PdNiSi<sub>2</sub> (space group P2<sub>1</sub>/m, monoclinic), -0.75% (001) biaxial strain by PET-OMat-S (machine-learned potential) => volume 13.5 Å³ per atom
TiTaWSi<sub>6</sub> (space group P2, monoclinic), uniaxial [001] strain of +1.5% by PBEsol => volume 13.9 Å³ per atom
Ag<sub>2</sub>CuSn (space group P2<sub>1</sub>/m, monoclinic), +4.5% (100) biaxial strain by PET-OMAD-S (machine-learned potential) => volume 17.2 Å³ per atom
L12 Fe<sub>3</sub>Ga (space group Pm-3m, cubic) by PBEsol => volume 11.8 Å³ per atom; vs experiment: volume = 12.45 Å³/atom (diffraction)
TiNbSiGe (space group Pmm2, orthorhombic), +1% (001) biaxial strain by PBE => volume 16.3 Å³ per atom
In<sub>2</sub>GaPAs<sub>2</sub> (space group P-4m2, tetragonal), +2% (001) biaxial strain by PBEsol => volume 25.8 Å³ per atom
Na<sub>4</sub>TiP<sub>2</sub>O<sub>9</sub> (space group Cmme, orthorhombic), uniaxial [001] strain of +2% by PBEsol => volume 13.1 Å³ per atom
2H-SiC, -2% (11-20) biaxial strain by GFN1-xTB (tight binding) => volume 11.0 Å³ per atom; vs experiment: unstrained SiC (P63mc): volume = 10.34 Å³/atom (diffraction)